Formula & Space group & Case & lab value & Method & Remark & Highest-frequency Γ mode without LO–TO splitting [cm⁻¹] \\
\hline
W$_{2}$IrCu & I4/mmm, No. 139 & - & - & DFT-PBEsol & without LO-TO splitting & 217 \\
PdO2 & R-3m & on the lattice of NiO2 & - & LDA+U & doubtful: it relaxed to a cell whose proportions differ from the given one's by over 8%; without LO-TO splitting & 662 \\
lonsdaleite elemental silicon & - & +1.5% shear strain between [1-100] and [0001] & unstrained Si (4-layer polytype, P63/mmc): highest zone-centre phonon 516 cm⁻¹ (powder, Raman at room temperature) & modified Tersoff (force field) & without LO-TO splitting & 619 \\
Cd$_{3}$Zn$_{3}$S$_{2}$Te$_{4}$ & Cm, No. 8 & +1% biaxial strain in the (001) plane & - & DFT-PBEsol & without LO-TO splitting & 274 \\